Calculated properties

When a Sr-for-Ba substitution (Sr_Ba) in perovskite BaSnO3 (1 of 8 replaced) is calculated with SCAN, the computed widest gap near the Fermi level is 0.978 eV and the computed gap between filled and empty levels is 0.978 eV. Experiment gives undoped BaSnO3 (cubic perovskite, Pm-3m) a band gap of 3.17 eV (single crystal, 5 K, optical absorption). We ran revPBE+D3(BJ) on a nanosheet of 6R-PbI2 (R-3m, #166) (3-layer) and found that its computed band gap is 2.44 eV. In experiments on PbI2 (P63mc), the optical gap is 2.58 eV (nanostructure, 3 layers, 3 nm, 4 K, exciton photoluminescence peak wavelength). When a neutral Ru vacancy (V_Ru) in YRu3B2 (P6/mmm, #191) (36-atom host supercell) is calculated with DFT (PBEsol), the density of states within about 0.4 eV of the Fermi level is 0.645 states/eV per atom. We ran DFT (PBEsol) on Ag3In2BiO6 (C2/m, #12) and found that its lattice constant a is 5.876 Å, its lattice constant b is 10.18 Å and its lattice constant c is 6.595 Å. When a (0001)-cut slab of Mg3Cd (approximately 10 Å thick, with Pb on the outermost Cd sites) is calculated with WC, the computed band gap is 0.00 eV. When a (010)-oriented surface of TiMoCo2Si2 (Pmc2_1, #26) (6.9 Å slab) is calculated with DFT (PBEsol), the computed band gap is 0.00 eV. When a (110)-oriented surface of chalcopyrite CuGaSe2 (4.0 Å slab) is calculated with r2SCAN+D3(BJ), the ionization potential is 5.72 eV. When Rb2PdC2 (P-3m1, #164) is calculated with HSE06@PBE, the computed band gap is 2.55 eV. In the lab, it shows an optical gap of 2.77 eV (at the absorption edge's inflection point, at an unstated temperature, by diffuse reflectance, on a powder). When a neutral P vacancy (V_P) in In2NP (R3m, #160) (28-atom cell, chemical potentials of the pure elements) is calculated with PET-OMat-S (machine-learned potential), the defect formation energy is 0.28 eV. We ran DFT (PBEsol) on a neutral Co antisite on the Pt site (Co_Pt) in CoPtNi (P3m1, #156) (27-atom host supercell) and found that its mean outward shift of the defect site's first shell of neighbours is -0.038 Å and its largest shift of a host atom is 0.053 Å. When CuPt-ordered InGaAs2 is calculated with DFT (PBEsol), the lattice constant a is 4.161 Å and the lattice constant c is 20.43 Å. We ran PBE0@PBE on a nanosheet of In2SeS (R3m, #160) (2-layer) (remark: doubtful) and found that its electron affinity is 3.97 eV. When TaHfSe4 (P2/m, #10) is calculated with PBE+D3(BJ), the lattice constant a is 6.088 Å, the lattice constant b is 3.561 Å, the lattice constant c is 6.191 Å, the density is 8.354 g/cm³, the mean distance to the nearest neighbour is 2.613 Å and the β of the conventional cell is 90.09 °. We ran r2SCAN meta-GGA on a (100)-oriented surface of Cr3B4 (Immm, #71) (5.8 Å slab) (remark: doubtful) and found that its density of states within about 0.2 eV of the Fermi level is 0.666 states/eV per atom. We ran MACE-MPA-0 (machine-learned potential) on In2GaAl2As5 (R3m, #160) and found that its elastic constant C44 is 22.05 GPa. We ran r2SCAN meta-GGA on a neutral Co antisite on the Ag site (Co_Ag) in CoAg (R-3m, #166) (32-atom host supercell) and found that its density of states within about 0.4 eV of the Fermi level is 0.636 states/eV per atom, its spin polarisation near the Fermi level is -58.15 %, its net spin moment of the cell is 31.63 μB and its largest spin moment on one atom is 2.044 μB. When Ge3CSi4O16 (C2, #5) is calculated with DFT (PBEsol) (remark: doubtful: it includes the strain energy of another functional's geometry), the energy of mixing from GeSiO4 and CSiO4 in the C2221 structure is 6.816 meV/atom. We ran DFT (PBE) on HfZrCN (P4/mmm) and found that its lattice constant a is 3.270 Å and its lattice constant c is 4.617 Å. When a neutral Si vacancy (V_Si) in Ni3RuSi8 (Pm-3m, #221) (24-atom cell, chemical potentials of the pure elements) is calculated with DFT (PBEsol), the defect formation energy is 2.03 eV. We ran SCAN on a Ge-for-P substitution (Ge_P) (site 1 of 2) in In3P2As (P3m1, #156) (doped with 25% germanium) (remark: doubtful) and found that its net spin moment of the cell is 0.159 μB and its largest spin moment on one atom is 0.029 μB. We ran HSE06 hybrid DFT on a (11-20)-oriented surface of Na3ClI2 (P-3m1, #164) (8.8 Å slab) and found that its computed band gap is 4.40 eV. We ran DFT-LDA on the (010) surface of LiZrNbCu (Pmm2) (15.2 Å film) and found that its density of states within about 0.2 eV of the Fermi level is 0.908 states/eV per atom. We ran DFT (PBEsol) on a (001)-oriented surface of NbAl12 (Im-3, #204) (11.4 Å slab) and found that its density of states within about 0.2 eV of the Fermi level is 0.432 states/eV per atom. We ran DFT (PBEsol) on pyrite-type IrO2 and found that its energy of formation is -0.82 eV per atom. As measured, IrO2 (P42/mnm) has a formation enthalpy of -58 kcal/mol, or -0.838 eV/atom (298 K). We ran RPBE on a (100)-oriented surface of β-Ga2O3 (6.0 Å slab) and found that its ionization potential is 6.88 eV. When BiSb7 (R3m, #160) is calculated with DFT (PBE), the computed gap between filled and empty levels is 0.000 eV. When a nanosheet of BiSbSeTe2 is calculated with DFT-LDA, the lattice constant a is 4.193 Å, the mean distance to the nearest neighbour is 2.946 Å, the height between the outermost atoms is 7.263 Å and the mean distance from Se to its 3 nearest neighbours is 2.840 Å. We ran PET-MAD-S 1.6 (machine-learned potential) on a (0001)-oriented surface of beta-Ge3N4 (7.7 Å slab) and found that its surface energy is 2.28 J/m². When a sheet of MnBi2Se2Te2 (R3m) (2 layers) is calculated with r2SCAN+rVV10, the computed band gap is 0.47 eV. When Sn3ZnO4 (Pmm2) is calculated with PBE+D3(BJ) (remark: without LO-TO splitting), the top optical phonon is 530 cm⁻¹. When a neutral Ir-on-Ti antisite in A15 Ti3Ir (Pm-3n) (32-atom cell) is calculated with r2SCAN meta-GGA, the mean outward shift of the defect site's first shell of neighbours is -0.022 Å and the largest shift of a host atom is 0.045 Å. We ran HSE06@PBE on a neutral Hf antisite on the Zr site (Hf_Zr) in HfZrO4 (P-4m2, #115) (48-atom host supercell) and found that its computed widest gap near the Fermi level is 6.343 eV and its computed gap between filled and empty levels is 6.343 eV.